[r2SCAN] trippkeite CuAs2O4: magnetic moment = 0.14 μB/atom [experiment: net moment 0.15 μB/atom (at 1.85 K, by SQUID magnetometry, on randomly oriented crystals)]
[r2SCAN] orthorhombic Ni5Al (Pmmn, No. 59): magnetic moment = 0.33 μB/atom
[LDA] Cu2VAlO4 (P-3m1): magnetic moment = 0.18 μB/atom
[PBEsol] tetragonal Ru3Co3Ni (I4mm, No. 107): magnetic moment = 0.52 μB/atom
[rev-vdW-DF2] monoclinic VSn2S2Se4 (C2/m, No. 12): magnetic moment = 0.08 μB/atom
[LDA] orthorhombic Co6Ni2AgAl6 (Fmmm, No. 69): magnetic moment = 0.43 μB/atom
[HSE06] TiTaV2O6 (R3) (remark: doubtful): magnetic moment = 0.50 μB/atom
[PBEsol] Fe3Co2 (P-3m1), -1.5% biaxial strain in the (0001) plane: magnetic moment = 2.25 μB/atom
[HSE06] cubic Au2CoSn (F-43m, No. 216): magnetic moment = 0.46 μB/atom
[LDA+U] CsRbMnF5 (Pmmm): magnetic moment = 0.50 μB/atom
[r2SCAN+rVV10] rhombohedral CaRuPb2O6 (R3, No. 146), R3 chemical order, 43% hetero-pairs: magnetic moment = 0.21 μB/atom
[PBE+U] triclinic CoBi2CrO6 (P-1, No. 2): magnetic moment = 0.40 μB/atom
[LDA] tetragonal FeCuGa2 (P4/mmm, No. 123) (remark: doubtful: it relaxed to a cell whose proportions differ from the given one's by over 8%): magnetic moment = 0.00 μB/atom
[HSE06] orthorhombic Cu2Fe5Pd (Imm2, No. 44): magnetic moment = 1.94 μB/atom
[PBEsol] monoclinic CsK2Cr3Te6 (C2/m, No. 12), AFM, alternating (001) planes: magnetic moment = 0.00 μB/atom
[HSE06] hexagonal UPtSn (P-62m, No. 189), +1.5% uniaxial deformation along [1-100], cell otherwise fixed: magnetic moment = 1.04 μB/atom